First-principles data

When monoclinic ZnAl2ZrN4 [Pm, No. 6] (P = 6 GPa) is calculated with DFT (PBEsol), the mean electron effective mass is 0.37 m_e.
When trigonal Al4TeSe2S [P3m1, No. 156] (+1.5% (0001) biaxial strain) is calculated with GW (G0W0 from PBE), the computed smallest direct gap is 2.359 eV.
When monoclinic LiLa2RuO6 [P21/c, No. 14] (-1.5% (010) biaxial strain) is calculated with DFT (PBE), the mean electron effective mass is 1.55 m_e.
We ran rev-vdW-DF2 on trigonal Ti2WMoS8 [P3m1, No. 156] (+2.4% shear, axes [1-100] and [11-20]) and found that its mean distance to the nearest neighbour is 2.413 Å, its shortest distance from S to its first shell of neighbours is 2.406 Å and its longest distance from S to its first shell of neighbours is 2.440 Å.
We ran PBE+rVV10L on a freestanding sheet of BiSbTe3 (under an in-plane biaxial strain of +3.2%) and found that its electron affinity is 4.8 eV.
When Sc2In2AlN5 [R3m] is calculated with MACE-MPA-0 (machine-learned potential), the formation energy is -0.8 eV/atom.
When monoclinic NaHZr2O5 [Cm, No. 8] is calculated with BLYP, the hole mass (harmonic mean over directions) is 1.681 m_e.
We ran DFT (PBEsol) on orthorhombic ordered Hf0.5Zr0.5O2 [Pmmn, No. 59] (under uniaxial strain of +1.6% in the [100] direction, other dimensions fixed) (remark: doubtful) and found that its hole mass (harmonic mean over directions) is 1.540 m_e.
We ran rVV10 on trigonal WHfS2Te2 [P3m1, No. 156] and found that its density is 7.809 g/cm³, its mean distance to the nearest neighbour is 2.628 Å, its lattice constant a is 3.536 Å, its lattice constant c is 13.38 Å and its mean distance from the Hf site to its 6 nearest neighbours is 2.732 Å.
When Au2ZnGeS4 [I-42m] is calculated with DFT (PBEsol), the volume is 21 Å³/atom.
When monoclinic HfPtSe4 [P2/m, No. 10] (+1.2% (100) biaxial strain) is calculated with PBE+D3(BJ), the longest distance from Se to its first shell of neighbours is 2.678 Å and the strain normal to the (100) plane is -1.111 %.
When rock-salt hafnium nitride [Fm-3m, No. 225] (+1.2% (001) biaxial strain) is calculated with PET-OMat-S (machine-learned potential), the energy relative to the unstrained cell is 5.847 meV/atom and the mean in-plane stress, positive in tension is 6.499 GPa.
When rhombohedral MgRuO3 [R-3, No. 148] is calculated with r2SCAN+rVV10, the net magnetic moment is 0.4 μB/atom.
We ran DFT (PBE) on hexagonal K5AgS3 [P-62m, No. 189] (+1.5% (0001) biaxial strain) and found that its energy relative to the unstrained cell is 1.584 meV/atom and its mean in-plane stress, positive in tension is 0.764 GPa.
When diamond-cubic germanium [Fd-3m, No. 227] is calculated with r2SCAN meta-GGA, the volume is 23 Å³/atom. As measured, it has a volume of 22.64 Å³/atom (298 K, diffraction).
When cubic Ag3Sn [Pm-3m, No. 221] (in the unit cell of Pt3Sn) is calculated with DFT (PBEsol), the density of states within about 0.2 eV of the Fermi level is 0.271 states/eV per atom and the mean Fermi velocity is 12.14 10⁵ m/s.